Simulation summary

ZnSnAsP (Cc, monoclinic), (010) surface plane, thickness t = 12.2 Å | LDA | theoretical smallest direct gap: 0.681 eV
ordered MoS0.5Se1.5 (P2/m, monoclinic), isolated sheet, 2-layer slab | HSE06@PBE | theoretical smallest direct gap: 1.788 eV
β-gallium monoselenide (P63/mmc, hexagonal), isolated sheet, 2-layer slab | PBE+D3(BJ) | theoretical smallest direct gap: 1.584 eV [experiment: bulk GaSe (P63/mmc): smallest direct gap 1.97 eV (powder, diffuse reflectance)]
HfSnO4 (I41md, tetragonal), (110) surface plane, thickness t = 4.8 Å | r2SCAN | theoretical smallest direct gap: 2.950 eV
hafnium dioxide (HfO2) (P42/nmc, tetragonal) | PBE | theoretical smallest direct gap: 4.659 eV [experiment: HfO2 (phase not stated): smallest direct gap 5.9 eV]
ordered Sn0.5Ge0.5S (Pmc21, orthorhombic), isolated sheet, 3-layer slab | HSE06@PBE | theoretical smallest direct gap: 1.432 eV
SnGe2N4 (P21/m, monoclinic) | GLLB-SC | theoretical smallest direct gap: 2.109 eV
B1 muriate of potash, (001) surface plane, thickness t = 12.5 Å | HSE06 | theoretical smallest direct gap: 6.236 eV [experiment: bulk KCl (Fm-3m): band gap 8.7 eV]
chalcopyrite NaPN2 (I-42d, tetragonal), (110) surface plane, thickness t = 8.8 Å | HSE06+D3(BJ)-ATM | theoretical smallest direct gap: 4.351 eV
diamond cubic elemental silicon (Fd-3m, cubic), (111) surface plane, slab thickness 9.5 Å, H-passivated | LDA | theoretical smallest direct gap: 1.774 eV [experiment: bulk Si (Fd-3m): smallest direct gap 3.4 eV (300 K)]
SnSiO4 (P21/c), (010) surface, 9.1 Å film | HSE06 | theoretical smallest direct gap: 3.761 eV
aluminium monoselenide (AlSe) (C2/m, monoclinic), isolated sheet, 3-layer slab | HSE06@PBE | theoretical smallest direct gap: 2.978 eV